First-principles data

We ran DFT-PBEsol on magnesium monoxide in Fm-3m, #225 (-1% biaxial strain in the (111) plane) (remark: without LO-TO splitting) and found that its ω_max(Γ) is 410 cm⁻¹. In experiments on unstrained MgO (rocksalt, Fm-3m), the highest zone-centre phonon is 401 cm⁻¹ (powder, IR absorption).
When Cd4Sr in I4/mmm, #139 is calculated with DFT-r2SCAN (remark: without LO-TO splitting), the ω_max(Γ) is 145 cm⁻¹.
We ran DFT-r2SCAN on Pt2AgTi in P-6m2, #187 (remark: without LO-TO splitting) and found that its ω_max(Γ) is 301 cm⁻¹.
We ran DFT-PBE on zinc-blende ZnS in F-43m, #216 (+2.4% biaxial strain in the (001) plane) (remark: without LO-TO splitting) and found that its ω_max(Γ) is 256 cm⁻¹. In the lab, unstrained ZnS (F-43m) shows a highest zone-centre phonon of 277.5 cm⁻¹ (16 K, Raman scattering).
We ran DFT (LDA) on cubic cadmium(II) telluride (-2% biaxial strain in the (001) plane) (remark: without LO-TO splitting) and found that its ω_max(Γ) is 155 cm⁻¹. As measured, unstrained CdTe (F-43m) has a highest zone-centre phonon of 141 cm⁻¹ (Raman scattering).
When WMoCSi in Pmm2 is calculated with DFT-PBEsol (remark: without LO-TO splitting), the ω_max(Γ) is 570 cm⁻¹.
When rock-salt silver monochloride in Fm-3m, #225 (at 2 GPa) is calculated with PET-OMAD-S (machine-learned potential) (remark: without LO-TO splitting), the ω_max(Γ) is 133 cm⁻¹. Measurements on AgCl (Fm-3m) at ambient pressure find a highest zone-centre phonon of 105 cm⁻¹ (290 K, far-infrared reflection).
When Al2CuAg in R3m, #160 is calculated with EAM (force field) (remark: doubtful: it relaxed to a cell whose proportions differ from the given one's by over 8%; without LO-TO splitting), the ω_max(Γ) is 286 cm⁻¹.
We ran DFT-PBEsol on MgHg2S3 in I-4m2 (remark: without LO-TO splitting) and found that its ω_max(Γ) is 345 cm⁻¹.
We ran DFT-PBEsol on AlB2-type magnesium diboride in P6/mmm, #191 (at 20 GPa) (remark: doubtful; without LO-TO splitting) and found that its ω_max(Γ) is 745 cm⁻¹.
We ran PET-OMAD-S (machine-learned potential) on α-cristobalite SiO2 in P41212 (at 3 GPa) (remark: without LO-TO splitting) and found that its ω_max(Γ) is 1128 cm⁻¹. When SiO2 (P41212) at ambient pressure is measured, the highest zone-centre phonon is 1196 cm⁻¹ (powder, infrared spectroscopy).
When Al3NP2 in P3m1 is calculated with DFT (LDA) (remark: without LO-TO splitting), the ω_max(Γ) is 682 cm⁻¹.
We ran DFT (LDA) on anatase titanium(IV) oxide (remark: without LO-TO splitting) and found that its ω_max(Γ) is 650 cm⁻¹. Experimentally, it has a highest zone-centre phonon of 639 cm⁻¹ (anatase, powder, Raman).
We ran DFT-PBEsol on TiSiC2 in P3m1, #156 (remark: without LO-TO splitting) and found that its ω_max(Γ) is 721 cm⁻¹.
We ran DFT-r2SCAN on beryllium in P63/mmc, #194 (at 5 GPa) (remark: without LO-TO splitting) and found that its ω_max(Γ) is 742 cm⁻¹.
We ran DFT-PBEsol on zinc-blende boron monoarsenide (+2.4% biaxial strain in the (111) plane) (remark: without LO-TO splitting) and found that its ω_max(Γ) is 685 cm⁻¹. When unstrained BAs (zinc blende, F-43m) is measured, the highest zone-centre phonon is 698 cm⁻¹ (single crystal, 294 K, Raman spectroscopy).
When hcp metallic silver in P63/mmc, #194 (at 4.5 GPa) is calculated with DFT (LDA) (remark: without LO-TO splitting), the ω_max(Γ) is 224 cm⁻¹.
We ran MACE-MPA-0+D3(BJ) (machine-learned potential) on zinc-blende beryllium selenide (at 5 GPa) (remark: without LO-TO splitting) and found that its ω_max(Γ) is 510 cm⁻¹. Experimentally, BeSe (F-43m) has a highest zone-centre phonon of 501 cm⁻¹ (film, Raman scattering).
When SbAlP2 in P3m1, #156 is calculated with DFT-PBEsol (remark: without LO-TO splitting), the ω_max(Γ) is 475 cm⁻¹.
When rhodium(IV) oxide in P42/mnm, #136 is calculated with MACE-MPA-0 (machine-learned potential) (remark: without LO-TO splitting), the ω_max(Γ) is 615 cm⁻¹.
We ran DFT-PBEsol on rhombohedral lanthanum aluminum oxide in R-3c, #167 (at 12 GPa) (remark: without LO-TO splitting) and found that its ω_max(Γ) is 823 cm⁻¹.
When BiAuCa in F-43m, #216 is calculated with DFT-PBEsol (remark: without LO-TO splitting), the ω_max(Γ) is 178 cm⁻¹.
We ran DFT-PBE on KSe3Br in R3m (remark: without LO-TO splitting) and found that its ω_max(Γ) is 286 cm⁻¹.
When NbTa2CN2 in Amm2, #38 is calculated with DFT-PBEsol (remark: without LO-TO splitting), the ω_max(Γ) is 767 cm⁻¹.
When Ti3Mo3Al2 in R32 is calculated with EAM (force field) (remark: without LO-TO splitting), the ω_max(Γ) is 360 cm⁻¹.
When zinc-blende GaAs in F-43m (-2.4% uniaxial strain along [110]) is calculated with PET-OMAD-S (machine-learned potential) (remark: without LO-TO splitting), the ω_max(Γ) is 262 cm⁻¹. Experiment gives unstrained GaAs (F-43m) a highest zone-centre phonon of 267.5 cm⁻¹ (zone-centre TO phonon).
We ran DFT-PBEsol on ZrHf2C2N in P-3m1, #164 (remark: without LO-TO splitting) and found that its ω_max(Γ) is 643 cm⁻¹.
When C in Fd-3m is calculated with DFT-PBE (remark: without LO-TO splitting), the ω_max(Γ) is 1294 cm⁻¹. As measured, it has a highest zone-centre phonon of 1332 cm⁻¹ (diamond, single crystal, Raman).
When YAu2Sn in Fm-3m is calculated with PET-OMAD-S (machine-learned potential) (remark: without LO-TO splitting), the ω_max(Γ) is 143 cm⁻¹.
We ran PET-OMAD-S (machine-learned potential) on Ga4As3Sb in P3m1 (remark: without LO-TO splitting) and found that its ω_max(Γ) is 250 cm⁻¹.
We ran PET-OMAD-S (machine-learned potential) on NbRuNiSi2 in I-4m2 (remark: without LO-TO splitting) and found that its ω_max(Γ) is 553 cm⁻¹.
When GaCuNi in P3m1, #156 is calculated with DFT-PBEsol (remark: without LO-TO splitting), the ω_max(Γ) is 259 cm⁻¹.